Simulation summary

CoSbSe [#31] / r2SCAN+rVV10 / shear modulus 80 GPa / Young's modulus 194 GPa
Y2Ni2Cd [#127] / PBEsol / volume 19.2 Å³/atom
Ni2Se3 [#163] / r2SCAN+rVV10 / shear modulus 38 GPa / Young's modulus 98 GPa
Nd28C2O41 [P-1] / r²SCAN / density 7.09 g/cm³ / energy above competing phases 28 meV/atom
LiMgAlSi3As6 [#4] / HSEsol / volume 21.8 Å³/atom
La2ON [#123] / RPA on RPBE's orbitals, for r2SCAN's lowest face / surface energy by the RPA 1.02 J/m²
NaAg3Ge2O6 [#182], gap: HSE06, wavelength: 589, thickness: 500 / an independent-particle absorption spectrum (r2SCAN, shifted to HSE06's gap) / calculated height of the onset of absorption above the band gap 1.58 eV / refractive index at 589 nm 2.32 / birefringence at 589 nm 0.056
Li8Al [#139], (110)-oriented surface / r²SCAN / surface energy 0.49 J/m2
Lu3NbO7 [#8] / r²SCAN / formation energy -3.60 eV/atom
Zn3Ge5Te9 [#156], (0001)-oriented surface / r2SCAN+rVV10 / surface energy 0.20 J/m2
ScHfRe3Al [#186] / r²SCAN / formation energy -0.50 eV/atom
ordered Mg0.2Cd0.4Zn0.4Se [#119] / HSE06 / calculated band gap 2.09 eV
beta-CrPO4, ion: Cu, by: interstitial, directions: 1 / r2SCAN (on a learned potential's structures, which DFT didn't relax again where its forces were small, with any size correction from that potential's own relaxations) / migration barrier for interstitial Cu along the easiest path 2.49 eV
Bi2Pd3S6 [#164] / the study of doping limits (r2SCAN, against HSE06's band edges) / p-type doping limit above the valence-band top 0.59 eV / n-type doping limit below the conduction-band bottom -0.45 eV
CoPt2Sn3 [#194], (10-10)-oriented surface / RPBE (remark: on (10−10), next to Co and Sn) / energy of O2's fragments side by side in RPBE -2.57 eV
CaCuSF [#129] / HSE06 / calculated band gap 2.90 eV
vulcanite CuTe [Pmmn] / r²SCAN / density 6.57 g/cm³ / energy above competing phases 11 meV/atom / cohesive energy 3.16 eV/atom / states at Fermi level 0.35 per eV per atom [observed: density = 7.09 g/cm³ (orthorhombic, 298 K), cohesive energy = 578 kJ/mol (heats of formation)]
Zr2Si3 [#59], (112)-oriented surface / PBEsol / surface energy 1.79 J/m2
La3N4H3 [#107] / r²SCAN / density 5.37 g/cm³ / energy above competing phases 30 meV/atom / cohesive energy 4.82 eV/atom
FeAuSe2 [Pna21] / r²SCAN / density 7.19 g/cm³ / energy above competing phases 90 meV/atom / cohesive energy 3.49 eV/atom
Na2Pt3P [#212] / r²SCAN / formation energy -0.63 eV/atom
CsAsF6 [#166] / r²SCAN / flatness of the equilibrium shape 1 / elongation of the equilibrium shape 1.1
K2Ge2O3 [I213] / r²SCAN / density 3.51 g/cm³ / energy above competing phases 57 meV/atom / cohesive energy 4.17 eV/atom
LiCuAl [P3m1], pH: 7 / a Pourbaix diagram (r2SCAN, with tabulated energies of ions and oxides) / driving force to decompose in water at pH 7 and 1.23 V 4.36 eV per atom / share of its atoms other than O and H that dissolve or leave as gas at pH 7 and 1.23 V 33 % / volume of the solids with oxygen that it turns into at pH 7 and 1.23 V, over its own 1.7
KPb5AlO12 [#12] / r²SCAN / formation energy -1.32 eV/atom
Nb7Pd4Pt12Au4 [#12] / r²SCAN / shear modulus 94 GPa / Young's modulus 250 GPa
Pt5Te8 [#164] / r2SCAN+rVV10 / shear modulus 25 GPa / Young's modulus 66 GPa
CsBa6Ru3Os2O18 [#164] / PBEsol / magnetic moment 0.01 μB/atom
SrHfN2 [#129] / HSE06 / calculated least direct gap 2.59 eV / calculated band gap with spin-orbit coupling 2.51 eV
Ca2HoTaO6 [P21/c] / HSE06 / formation energy -3.30 eV/atom
TaNiB2 [#141] / r²SCAN / bulk modulus 308 GPa
Rb3Y18Sn4Se17 [#1] / r²SCAN / magnetic moment 0.00 μB/atom